DFT results

Within r2SCAN+U+rVV10, Al2Cs2LuNaO46Si14V8 (P1, No. 1) is found to have a mean atomic volume of 14 Å^3/atom.
AuMg (I4_1/amd, No. 141) was studied in DFT (r2SCAN), where its mean atomic volume equals 18 Å^3/atom. When AuMg (Pm-3m) is measured, the volume is 17.31 Å³/atom (diffraction).
Within DFT (r2SCAN), B6LiSi (Cmce, No. 64) is found to have a mean atomic volume of 9 Å^3/atom.
Within r2SCAN+rVV10, GeTe3W (P4/nmm, No. 129) is found to have a mean atomic volume of 26 Å^3/atom.
O2Pb (P4_2/nmc, No. 137) was studied in DFT (r2SCAN), where its mean atomic volume equals 13 Å^3/atom. In experiments on O2Pb (P42/mnm), the volume is 13.87 Å³/atom (diffraction).
F6S2Sb (P-1, No. 2) was studied in r2SCAN+rVV10, where its mean atomic volume equals 15 Å^3/atom.
Within DFT (r2SCAN), Ge2O3(TeO3) (P31m) is found to have a mean atomic volume of 11 Å^3/atom.
BaNi3Se4 (P6/mmm, No. 191) was studied in DFT (r2SCAN), where its mean atomic volume equals 24 Å^3/atom.
Within DFT (r2SCAN), B17Ba2CNa (P4mm, No. 99) is found to have a mean atomic volume of 11 Å^3/atom.
Fe2RhRu3Sn2 (Amm2, No. 38) was studied in DFT (r2SCAN), where its mean atomic volume equals 15 Å^3/atom.
Sn3S5 (P21/m) was studied in r2SCAN+rVV10, where its mean atomic volume equals 24 Å^3/atom.
HfRu2Te6 (R-3m, No. 166) was studied in r2SCAN+rVV10, where its mean atomic volume equals 27 Å^3/atom.
AsB4P3 (P-43m, No. 215) was studied in r2SCAN+rVV10, where its mean atomic volume equals 12 Å^3/atom.
Within DFT (r2SCAN), B2MgO6Si (R-3, No. 148) is found to have a mean atomic volume of 8 Å^3/atom.
Within DFT (r2SCAN), Tl4TiO4 (P21/m) is found to have a mean atomic volume of 22 Å^3/atom.
GeInSi (C2/m, No. 12) was studied in DFT (r2SCAN), where its mean atomic volume equals 24 Å^3/atom.